Computed values

According to r²SCAN, 193Ir Mössbauer spectroscopy of Mg3Ir3Zn2B in P-62m has a quadrupolar splitting for Ir of 0.67 mm/s, an EFG tensor eigenvalue Vzz for Ir of 3.93 ×10²¹ V/m² and an asymmetry parameter of the electric field gradient at Ir of 0.80.
At the r²SCAN level, the 197Au Mössbauer spectrum of Sr2Au2Sn in C2/c shows a quadrupolar splitting for Au of 4.36 mm/s, an EFG tensor eigenvalue Vzz for Au of 40.5 ×10²¹ V/m² and an asymmetry parameter of the electric field gradient at Au of 0.31.
According to r2SCAN with spin–orbit coupling, MnTi4S8 in P-3m1 has a Mn orbital moment for magnetization along the c axis of 0.012 μ_B and a μ_orb of Mn (spins ∥ a) of 0.013 μ_B.
According to r2SCAN with spin–orbit coupling, Mn2PdPt9 in P4/mmm has a magnetocrystalline anisotropy energy per unit volume of -2.34 MJ/m³ and a magnetocrystalline anisotropy (MCA) of -1.3 meV per magnetic atom.
At the r2SCAN+rVV10 with HSE06 band edges level, interstitial Al in GaAlSb2 in R3m (in the growth that favours it most) (remark: further charges may be stable) shows a ΔEf(q = +1) with the Fermi energy at the VBM of 1.06 eV and a ΔEf(q = 0) with the Fermi energy at the VBM of 2.10 eV.
At the r2SCAN with HSE06 band edges level, the Mn_Ti defect in BTO in Amm2 (remark: By its imaginary polar vibration the perfect crystal would distort at 0 K, and these numbers are for the undistorted form) shows a zero-phonon line for hole capture in charge state -1 of 2.37 eV, a reorganization energy for hole capture by the q = -1 defect of 1.15 eV, an average phonon energy for hole capture in charge state -1 of 63 meV, a S (Huang–Rhys, lower bound) for h⁺ capture at q = -1 of 18.2, a ΔEb (classical, nonradiative hole capture, q = -1) of 0.32 eV and a vertical emission energy for radiative hole capture by the -1 state of 1.22 eV.
According to r²SCAN, MnNiIr2 in P4/mmm has an EFG tensor eigenvalue Vzz for Ir of 8.80 ×10²¹ V/m², an asymmetry parameter of the electric field gradient at Ir of 0.07, an absolute value of the nuclear quadrupole coupling constant of iridium of 174 MHz and a max. NQR freq. (Ir) of 86.9 MHz.
At the r2SCAN with spin–orbit coupling level, positive charge carriers (holes) in thallium indium disulfide-III in P63/mmc (remark: The undoped crystal's own electrons and holes change the coefficient by 10 μV/K or more up to 10¹⁸ per cm³ at 600 K and up to 10¹⁹ at 900 K, and the second set's often at heavier doping and lower temperature too. Those values hang on the gap, and on giving electrons and holes the same relaxation time. r2SCAN usually makes a gap too narrow. HSE06 gives these bands a gap of 0.82 eV) shows a Seebeck coefficient at 900 K and a carrier concentration of 1e+18 cm⁻³ of 24 μV K⁻¹ and a Seebeck coefficient at 900 K and a carrier concentration of 1e+21 cm⁻³ of 90 μV K⁻¹.
At the HSE06 with spin–orbit coupling level, free carriers (electrons) in CaScAlSiO6 in C2 shows a Seebeck coefficient at room temperature and a carrier concentration of 1e+18 cm⁻³ of -716 μV K⁻¹, a Seebeck coefficient at room temperature and a carrier concentration of 1e+19 cm⁻³ of -518 μV K⁻¹, a Seebeck coefficient at room temperature and a carrier concentration of 1e+20 cm⁻³ of -320 μV K⁻¹ and a Seebeck coefficient at room temperature and a carrier concentration of 1e+21 cm⁻³ of -131 μV K⁻¹.
According to r2SCAN with HSE06 band edges, the N_i defect in Ga3AlN4 in P-43m (remark: further charges may be stable) has a triple donor level (3+/2+) above Ev of 0.05 eV, a triple donor level (3+/2+) below Ec of 3.58 eV and a double donor level (2+/1+) above Ev of 0.58 eV.
According to r²SCAN, 197Au Mössbauer spectroscopy of Mg2Pt9Au in P4/mmm has a quadrupolar splitting for Au of 0.15 mm/s.
According to r2SCAN with spin–orbit coupling, free carriers (electrons) in Li2In2SiS6 in Cc has a Seebeck coefficient at 900 K and a carrier concentration of 1e+21 cm⁻³ of -44 μV K⁻¹.
At the r2SCAN+rVV10 with HSE06 band edges level, bismuth selenide monolayer contacted by yttrium(0001) (remark: the sheet didn't stay whole; this method failed a lab check: a barrier's change between two contacts, against spectra) shows an electron Schottky barrier of -0.829 eV.
According to HSE06 with spin–orbit coupling, high-pressure orthorhombic iron tetraphosphide has an intrinsic Seebeck coefficient at 900 K with DOS scattering of -343 μV K⁻¹.
At the r²SCAN level, SrO3 in Aea2 (absolute temperature 300 K) shows a phononic part of the thermal conductivity for heat flow along the crystallographic a axis of 3.1 W/mK, a lattice thermal conductivity κl in the b direction of 3.2 W/mK and a κL along c of 2.5 W/mK.
According to HSE, the Sb 3d5/2 XPS peak of In4Sb3As in P-43m has a core-electron binding energy (CEBE) measured from the Fermi level of 524.73 eV.
At the r²SCAN level, CsSi(P2O7)F in P21 shows an rms vibrational amplitude of F in the a direction at 298 K of 0.098 Å, an rms displacement of F along the b axis at 298 K of 0.108 Å and a 298 K rms displacement ⟨u_c²⟩^(1/2) of fluorine atoms of 0.113 Å.
At the r2SCAN+rVV10 level, Ag2HgSiSe4 in I-42m shows an EFG tensor eigenvalue Vzz for Hg of 16.5 ×10²¹ V/m², an asymmetry parameter of the electric field gradient at Hg of 0.00, an absolute value of the nuclear quadrupole coupling constant of mercury of 155 MHz and a max. NQR freq. (Hg) of 77.4 MHz.
According to r2SCAN with spin–orbit coupling, Bi3AsS6 in P21/m (remark: The undoped crystal's own electrons and holes change the coefficient by 10 μV/K or more up to 10¹⁸ per cm³ at 600 K and up to 10²⁰ at 900 K, and the second set's often at heavier doping and lower temperature too. Those values, of which some even have their sign reversed, hang on the gap, and on giving electrons and holes the same relaxation time. r2SCAN usually makes a gap too narrow. HSE06 gives these bands a gap of 0.95 eV) has a smallest principal value of intrinsic σ/τ at room temperature of 1.2e-05 ×10¹⁸ per Ω m s.
At the r²SCAN level, NaAuO in I4/mmm shows an absolute value of the nuclear quadrupole coupling constant of gold of 483 MHz and a max. NQR freq. (Au) of 243 MHz.
According to r2SCAN+rVV10, 197Au Mössbauer spectroscopy of Ca8AuBi5 in I-4 has a quadrupolar splitting for Au of -0.49 mm/s, an EFG tensor eigenvalue Vzz for Au of -4.63 ×10²¹ V/m² and an asymmetry parameter of the electric field gradient at Au of 0.00.
According to r2SCAN with HSE06 band edges, the C_O defect in Hf3O3N2 in Cm (Wyck. 2a, frac. coords. 0.11 0 0.18, most defect-favoring growth limit) (remark: further charges may be stable) has a formation energy for EF in the middle of the band gap of 2.51 eV.
At the r2SCAN+rVV10 level, the hafnium carbide (110) (rock salt structure)–strontium(111) interface shows a W_sep of 2.49 J m-2, a Wad (capped at 2γ_metal) of 0.86 J m-2 and a wetting angle of 0 °.
At the G0W0 from r2SCAN level, monoclinic copper germanium sulfide (based on the r2SCAN crystal structure) shows a theoretical direct gap Eg^dir of 1.02 eV. Experiment gives it a band gap of 1.59 eV (exciton photoluminescence).
At the r2SCAN with spin–orbit coupling level, Ni2WSe4 in I-42m shows a magnetocrystalline anisotropy energy per unit volume of 0.26 MJ/m³ and a magnetocrystalline anisotropy (MCA) of 0.13 meV per magnetic atom.
According to r²SCAN, Y3Al2Ge2 in Immm has a dNN(Al–Al) of 2.49 Å, a nearest-neighbour Al–Ge distance of 2.52 Å, a nearest-neighbour Y–Ge distance of 3.00 Å and a nearest-neighbour Y–Al distance of 3.07 Å.
At the r²SCAN level, the 197Au Mössbauer spectrum of Sc5Pt2Au2 in Cmce shows a quadrupolar splitting for Au of -1.96 mm/s, an EFG tensor eigenvalue Vzz for Au of -18.4 ×10²¹ V/m² and an asymmetry parameter of the electric field gradient at Au of 0.13.
According to r2SCAN with HSE06 band edges, Li on Hg's site in Mg3HgO4 in Cmmm (in equilibrium with the phases into which the crystal would decompose) (remark: further charges may be stable; Its formation energy is below zero at every Fermi level, so either the crystal takes up this defect in bulk, or a competing phase that would limit it isn't listed) has a formation energy for EF in the middle of the band gap of -0.63 eV.
At the HSE06 with spin–orbit coupling level, electrons in Ge3As2Te6 in R3m shows a Seebeck coefficient at 900 K and a carrier concentration of 1e+19 cm⁻³ of 18 μV K⁻¹, a Seebeck coefficient at 900 K and a carrier concentration of 1e+20 cm⁻³ of 2 μV K⁻¹ and a Seebeck coefficient at 900 K and a carrier concentration of 1e+21 cm⁻³ of -65 μV K⁻¹.
According to r²SCAN, Mg2ZnRuO6 in R3 has a 1D u_rms(Mg) at 0 K of 0.051 Å, a 1D u_rms(Zn) at 0 K of 0.044 Å, a 1D u_rms(Ru) at 0 K of 0.031 Å and a 1D u_rms(O) at 0 K of 0.055 Å.
According to r2SCAN with spin–orbit coupling, V2FePt3 in Cmmm has a magnetocrystalline anisotropy energy per unit volume of 0.92 MJ/m³ and a magnetocrystalline anisotropy (MCA) of 0.16 meV per magnetic atom.
At the r2SCAN shifted to the HSE06 gap level, RbKBiF6 in P-31c shows an optical birefringence (λ → ∞) of 0.012, a birefringence at 589 nm of 0.044 and a photon energy at which the direct absorption coefficient reaches 1 μm⁻¹ of 1.63 eV.